Computed values

Q: What does B3LYP give for monoclinic lanthanum dititanate (P21, monoclinic)?
A: The cell length a is 7.766 Å, the b is 5.668 Å, the unit-cell edge length c is 13.301 Å and the ∠(a, c) is 98.40 °.
Experiment gives it a = 7.81, b = 5.55, c = 13.02 Å (X-ray diffraction, on the paper's own axes).

Q: What does r²SCAN0 give for tetragonal neodymium tetraboride (P4/mbm, tetragonal)?
A: The cell length a is 7.219 Å and the unit-cell edge length c is 4.109 Å.
Measurements on it find a = 7.22, c = 4.102 Å.

Q: What does BLYP give for 3R-zirconium(II) chloride (R3m, rhombohedral) (remark: it relaxed far from the starting structure)?
A: The cell length a is 3.488 Å and the unit-cell edge length c is 32.862 Å.
When it is measured, a = 3.382, c = 19.38 Å (diffraction).

Task: estimate the optB88-vdW result for monoclinic BiCsGeS4 (P21/c, monoclinic).
Answer: cell length a 6.607 Å, b 6.883 Å, unit-cell edge length c 19.059 Å and ∠(a, c) 111.97 °

Task: estimate the r²SCAN+rVV10 result for orthorhombic potassium vanadium trioxide (Pbcm, orthorhombic).
Answer: cell length a 5.114 Å, b 10.577 Å and unit-cell edge length c 5.616 Å
Measurements on it find a = 5.176, b = 10.794, c = 5.68 Å (diffraction, on the paper's own axes).

Task: estimate the optB86b-vdW result for alpha-beryllium monoxide.
Answer: cell length a 2.705 Å and unit-cell edge length c 4.394 Å
In experiments on it, a = 2.7, c = 4.38 Å (wurtzite).

Task: estimate the SCAN result for phenacite-type lithium orthomolybdate.
Answer: cell length a 14.280 Å and unit-cell edge length c 9.520 Å
When Li2MoO4 (R-3) is measured, a = 14.33, c = 9.584 Å.

Task: estimate the PBE+D3 result for orthorhombic ZnSb (Pbca).
Answer: cell length a 6.173 Å, b 7.686 Å and unit-cell edge length c 8.062 Å
Measurements on it find a = 6.218, b = 7.741, c = 8.115 Å (diffraction, on the paper's own axes).

Q: What does MS2 give for monoclinic IO7Sb5 (P21/c, monoclinic)?
A: The cell length a is 6.804 Å, the b is 12.842 Å, the unit-cell edge length c is 13.497 Å and the ∠(a, c) is 121.32 °.

Task: estimate the vdW-DF2 result for rock-salt AgCl (Fm-3m).
Answer: cell length a 5.785 Å
Measurements on it find a = 5.549 Å (chlorargyrite).

Q: What does PBE0 give for body-centered orthorhombic beryllium dihydride?
A: The cell length a is 4.115 Å, the b is 8.924 Å and the unit-cell edge length c is 7.618 Å.
Experimentally, it has a = 4.16, b = 9.082, c = 7.707 Å (diffraction, on the paper's own axes).

Q: What does B3LYP give for hexagonal As2EuIn2 (P63/mmc, hexagonal)?
A: The cell length a is 4.320 Å and the unit-cell edge length c is 18.308 Å.
In the lab, it shows a = 4.205, c = 17.887 Å (hexagonal).

Task: estimate the DFT-r2SCAN result for monoclinic KS8Sb5 (Pc, monoclinic).
Answer: cell length a 8.353 Å, b 19.694 Å, unit-cell edge length c 12.356 Å and ∠(a, c) 131.64 °

Q: What does r²SCAN+D3 give for monoclinic LiO8W2Yb (P2/c, monoclinic)?
A: The cell length a is 4.954 Å, the b is 5.816 Å, the unit-cell edge length c is 10.795 Å and the ∠(a, c) is 114.58 °.

Q: What does optB86b-vdW give for cubic caesium tin chloride (Pm-3m, cubic)?
A: The cell length a is 5.540 Å.
In experiments on it, a = 5.589 Å (powder XRD).

Q: What does PBE+D3 give for triclinic S11Ta2Tl4 (P-1, triclinic) (remark: D3 may have made this false)?
A: The cell length a is 8.090 Å, the b is 8.874 Å, the unit-cell edge length c is 13.239 Å, the angle between the b and c axes is 71.14 °, the ∠(a, c) is 89.33 ° and the γ is 85.73 °.